| compound | space group | system | theory | volume [Å³/atom] | observed |
|---|---|---|---|---|---|
| PtTe | R-3m, rhombohedral | -3.6% biaxial strain in the (10-10) plane | r²SCAN+D3(BJ) | 22 | unstrained PtTe (R-3m): volume 22.65 Å³/atom (diffraction) |